{"formula": "ZrS2", "sg": "I41/amd", "experimental value": "ZrS2 (phase not stated): band gap = 1.68 eV (indirect)", "xc": "PBEsol", "calculated band gap [eV]": 0.15}
{"formula": "monoclinic InSe", "case": "1 GPa", "experimental value": "InSe (phase not stated): band gap = 1.27 eV (single crystal, n-type, long-wavelength photoresponse cut-off, photocurrent spectrum cut-off)", "xc": "LDA", "calculated band gap [eV]": 0.16}
{"formula": "tetragonal RuCoAl2 intermetallic", "sg": "#139", "xc": "PW91", "calculated band gap [eV]": 0.00}
{"formula": "Hg2Sn2S3Te", "sg": "Pmmm", "xc": "PBE", "calculated band gap [eV]": 0.00}
{"formula": "Mn2Au3Ni3", "sg": "P-4m2", "case": "on the lattice of Mn2Pd3Ni3", "xc": "PBE", "calculated band gap [eV]": 0.00}
{"formula": "monoclinic SnGeSi4O12", "sg": "#5", "case": "8 GPa", "xc": "HSE06@PBE", "calculated band gap [eV]": 5.70}
{"formula": "hexagonal lithium cobalt sulfide (Li8CoS6)", "sg": "#185", "xc": "PBE", "calculated band gap [eV]": 0.00}
{"formula": "perovskite BaZrS3", "sg": "Pnma", "case": "-4.5% biaxial strain in the (010) plane, other dimensions held", "experimental value": "unstrained BaZrS3 (distorted perovskite, Pnma): band gap = 1.83 eV (powder, diffuse reflectance and transmittance)", "xc": "HSE06@PBE", "calculated band gap [eV]": 1.80}
{"formula": "cubic lithium tantalum niobium oxide (Li2TaNbO6)", "sg": "#225", "case": "10 GPa", "xc": "HSE06@PBE", "calculated band gap [eV]": 3.93}
{"formula": "rhombohedral magnesium bismuth titanium sulfide (MgBi2TiS6)", "sg": "#146", "xc": "vdW-DF-cx", "calculated band gap [eV]": 0.83}
{"formula": "tetragonal potassium manganese fluoride (KMnF3)", "sg": "#123", "case": "using the KFeF3 cell parameters", "xc": "optB88-vdW", "calculated band gap [eV]": 1.03}
{"formula": "Pb6W2O10Br3Cl", "sg": "Amm2", "case": "+2% uniaxial strain along [001]", "xc": "HSE06@PBE", "calculated band gap [eV]": 3.59}
{"formula": "cubic TiO2", "sg": "#225", "experimental value": "TiO2 (phase not stated): band gap = 3.2 eV (pure)", "xc": "LDA", "calculated band gap [eV]": 1.06}
{"formula": "trigonal PbZnSSe", "sg": "#156", "xc": "HSE06@PBE", "calculated band gap [eV]": 1.37}
{"formula": "monoclinic Ta5Nb intermetallic", "sg": "#10", "case": "uniaxially strained by +2.4% along [001]", "xc": "r2SCAN", "calculated band gap [eV]": 0.00}
{"formula": "zirconium tin platinum selenide (Zr2SnPtSe8)", "case": "two-dimensional crystal", "xc": "HSE06", "calculated band gap [eV]": 0.95}